Cd₃Zr (space group P4/mmm, no. 123) by SCAN+rVV10 -> volume 20.5 Å³/atom [expt.: volume 20.99 Å³/atom (diffraction)]